Q: What does r²SCAN give for TlScS2 (P6_3/mmc, No. 194)?
A: The calculated density is 5.596 g/cm^3, the average nearest-neighbor distance ⟨d_NN⟩ is 2.753 Å, the lattice parameter a is 3.789 Å, the cell length c is 14.96 Å and the mean distance d_avg of the 6 nearest atoms from the Tl site is 3.192 Å.
In the lab, it shows a = 3.761, c = 14.942 Å (powder).

Task: estimate the PBEsol+DMFT result for Mn3Ge (I4/mmm, No. 139) (-1% biaxial strain in the (100) plane) (remark: not the ground state).
Answer: maximum PM-phase persistent d-shell moment 1.999 μB and largest instantaneous d-electron local moment 2.613 μB

Q: What does PBEsol give for PtPdCo4 (F-43m, No. 216)?
A: The B_0 is 230 GPa.

Task: estimate the LDA result for Au2CdSiSe3Te (Cm, No. 8).
Answer: mean atomic volume 24.3 Å³ per atom